Simulation summary

Experiment gives RuP4 (P21/c) a band gap of 0.38 eV (r, CdP4 type, powder, 300 to 500 K, thermal gap, twice the resistivity activation energy, resistivity vs temperature). According to HSE06, α-RuP4 (P2_1/c, no. 14) has a theoretical band gap of 0.0 eV.
In experiments on WSeS (alloy, P63/mmc), the optical gap is 1.77 eV (1 layer, micro-photoluminescence peak). At the HSE06 level, WSeS (R3m) shows a theoretical least direct gap of 2.22 eV.
At the r2SCAN level, orthorhombic PbLuO2F (Pnma, no. 62) shows a volume of 16 Å³/atom.
When PbZrO3 (Pm-3m) is measured, the density is 7.9826 g/cm³ (cubic perovskite, 520 K, X-ray density from lattice constant). According to r2SCAN, cubic PbZrO3 has a density of 7.99 g/cm³, an energy above competing phases of 92 meV/atom and a cohesive energy of 6.06 eV/atom.
Experimentally, Mg3P2 (Ia-3) has a volume of 21.65 Å³/atom (diffraction). At the r2SCAN level, cubic Mg3P2 shows a volume of 22 Å³/atom.
According to PBE, cubic CsPb (Pm-3m, no. 221) has a formation energy of 0.6 eV/atom.
According to r2SCAN+rVV10, rhombohedral TlCo2SbO6 (R-3, no. 148) (spin polarisation off) has a theoretical band gap of 2.0 eV.
At the r2SCAN level, monoclinic Pb2O(TeO3) (C2/m, no. 12) shows a theoretical least direct gap of 2.79 eV.
At the r2SCAN+rVV10 level, orthorhombic LaPtAu (Imma, no. 74) shows a volume of 21 Å³/atom.
At the DD-r2SCANH level, tetragonal Mg2SiO4 (I-42d, no. 122) shows an excess of the least direct gap over the band gap by DD-r2SCANH of 0.05 eV.
At the PBEsol level, orthorhombic PaN2 (Fddd, no. 70) shows a theoretical band gap of 0.8 eV.
At the PBE level, CrV4N5 (Amm2) shows a magnetic moment of 0.0 μB/atom.